CdAgScTe₃ (P1) / PBEsol / highest phonon frequency at q = 0 for the cell used in the calculation 247.5 cm⁻¹
CaLaZn (Cm) / HISS+SOC / theoretical band gap E_g 0.0 eV
Y₃GaN (Pm3̄m), +1.6% uniaxial strain along [001], other dimensions held / r²SCAN / product of resistivity and electron mean free path along the c direction 21.91 10⁻¹⁶ Ω m² / energy relative to the unstrained structure 3.297 meV per atom / uniaxial tensile stress (negative in compression) 2.997 GPa
wurtzite MgTe (P6₃mc), +3% biaxial strain in the (0001) plane, other dimensions held / r²SCAN / energy relative to the unstrained structure 15.67 meV per atom / average in-plane stress (tensile positive) 2.339 GPa
NbWVC₃ (Cm) / BEEF-vdW (remark: doubtful: it includes the strain energy of another functional's geometry) / ΔH_f -0.1 eV atom⁻¹
Lu₄CS₃ (I4/mmm) / HSE06 / near-Fermi-level density of states (DOS, window half-width ≈ 0.2 eV) 0.231 states/eV per atom
rock-salt TaC (Fm3̄m), +1.5% uniaxial strain along [111] / HSE06 / theoretical band gap E_g 0.0 eV
WAl (P4/nmm) / r²SCAN / softest optical mode frequency at q = 0 (negative if unstable) 152.3 cm⁻¹
TiPt₂Se₆ (P3̄m1), at 6 GPa / optB86b-vdW / near-Fermi-level density of states (DOS, window half-width ≈ 0.2 eV) 0.292 states/eV per atom
VMo₆ (R3̄m) / r²SCAN / ab-plane electron-phonon resistivity at 300 K 5.803 micro-ohm cm / c-axis resistivity due to electron-phonon scattering at 300 K 6.006 micro-ohm cm / electron-phonon coupling strength λ 0.308 / electron mean free path λ (300 K) 14.59 nm
In₂AsPSe₆Te₂ (P1) / PBEsol / ΔH_f -0.1 eV atom⁻¹
Ti₂N (P6₃/mmc) / SevenNet-0 (machine-learned potential) / average volume per atom 12 Å³ per atom [expt.: Ti2N (I41/amd): volume 12.58 Å³/atom (diffraction)]